Computed values

[a Pourbaix diagram (r²SCAN, with tabulated energies of ions and oxides)] cubic Ta₃Al₂C (space group No. 213), pH: 7: ΔG_pbx (pH 7, 1.23 V) = 7.95 eV/atom, dissolved plus gaseous atom fraction on an O- and H-free basis (pH = 7, E = 1.23 V) = 17 %, volume ratio of oxygen-containing solid products to the parent phase at pH 7 and 1.23 V = 1.8
[r2SCAN] tetragonal TaBe₁₂ (space group No. 139), (001) slab: surface energy γ = 2.56 J/m^2
[r2SCAN] tetragonal LiSn₄Se₅ (space group No. 87): net spin moment = 0.00 μB/atom
[r²SCAN+rVV10] PdSe (space group P42/m): G-modulus = 24 GPa, Young's modulus of elasticity = 66 GPa
[r2SCAN] LiAg3In (space group P21/m): crystallographic density D_x = 8.41 g/cm3, energy relative to competing phases = 4 meV atom⁻¹, E_coh per atom = 2.69 eV/atom, D(E_F) = 0.27 per eV per atom
[r2SCAN] orthorhombic HgCd₃As₂Br₂ (space group No. 51): crystallographic density D_x = 5.69 g/cm3, energy relative to competing phases = 6 meV atom⁻¹, E_coh per atom = 2.00 eV/atom
[r²SCANh] monoclinic Mg₈Hg₈Zn₁₆SeS₃₁ (space group No. 8): computed E_g^SOC = 2.64 eV, crystallographic density D_x = 4.66 g/cm3, energy relative to competing phases = 34 meV atom⁻¹
[r2SCAN] hexagonal CaPt₅ (space group No. 191): ΔE_f = -0.59 eV/atom
[r2SCAN] monoclinic K₃BP₂ (space group No. 15), (221̄) slab: surface energy γ = 0.28 J/m^2
[r²SCAN+rVV10] orthorhombic La₂S₃ (space group No. 62) (remark: without LO-TO splitting): top zone-centre optical mode = 312 cm-1
[r2SCAN] orthorhombic DyPdCd₂ (space group No. 63), (130) slab: surface energy γ = 1.09 J/m^2
[HSE06] orthorhombic Si₂BP (space group No. 24): computed smallest valence-to-conduction band separation at the same k-point = 0.84 eV
[r2SCAN] CaMgSi2As4 (space group I-4): crystallographic density D_x = 3.64 g/cm3, E_coh per atom = 3.58 eV/atom
[r²SCAN+rVV10] NiAs-type CoSb (space group No. 194), (101̄2) slab: surface energy γ = 1.48 J/m^2
[HSE06] orthorhombic CaGeN₂ (space group No. 61): ΔE_f = -0.65 eV/atom
[r²SCAN+rVV10] Ba2Si (space group Pnma), (210) surface: surface energy γ = 0.66 J/m^2
[r2SCAN] cubic Ho₃TlN (space group No. 221), (110) slab: surface energy γ = 1.43 J/m^2
[rev-vdW-DF2] trigonal CdRe₂O₈ (space group No. 164): cell volume per atom = 17.5 Å3/atom
[r2SCAN] Ca3La2Zr3S12 (space group P-62m), (0001) surface: surface energy γ = 0.87 J/m^2
[HSE06] double perovskite Sr₂AlSbO₆: computed band gap E_g = 4.10 eV
[RPBE] orthorhombic Cu₆PbSn (space group No. 25), (001) slab (remark: relaxed again to a volume 9% larger than its try's): ΔE_O (RPBE) = 1.08 eV, energy of adsorption of CO (GGA-RPBE) = -0.38 eV, E_ads(O) − E_ads(CO) (RPBE) = 1.47 eV
[r2SCAN] Heusler CuAuZn2 (space group Fm-3m), (111) surface: surface energy γ = 1.18 J/m^2
[r2SCAN] orthorhombic LiNiVO₄ (space group No. 74), (001) slab: surface energy γ = 0.91 J/m^2
[r2SCAN] cubic Y₂ZnO₄ (space group No. 227): ΔE_f = -3.04 eV/atom
[r2SCAN] orthorhombic ScPd₃Au₂ (space group No. 65), (010) slab: work function Φ = 4.59 eV
[an optimally tuned hybrid with spin-orbit coupling] BaSrTi2O6 (space group I4mm): computed band gap E_g = 3.61 eV [expt.: Ba0.5Sr0.5TiO3 (alloy, Pm-3m): optical gap = 3.2 eV (film, spin-coated at 8000 rpm on Si, annealed at 850 C, Tauc plot from reflectance)]
[HSEsol] trigonal CaAg₂Te₂ (space group No. 164): computed band gap E_g = 1.78 eV
[r²SCAN+D4] orthorhombic Dy₃NSe₃ (space group No. 62): G-modulus = 34 GPa, Young's modulus of elasticity = 88 GPa
[r²SCAN+U] triclinic Li₇W₅O₁₆ (space group No. 1): ΔE_f = -2.20 eV/atom
[HSE06] tetragonal Cd₅OS₄ (space group No. 82): ΔE_f = -0.80 eV/atom
[HSE06] tetragonal Rb₈Na₁₅AgSb₈Se₃₂ (space group No. 82): ΔE_f = -0.86 eV/atom
[r2SCAN] triclinic Cs₂Bi₂O₅ (space group No. 1), (010) slab: surface energy γ = 0.25 J/m^2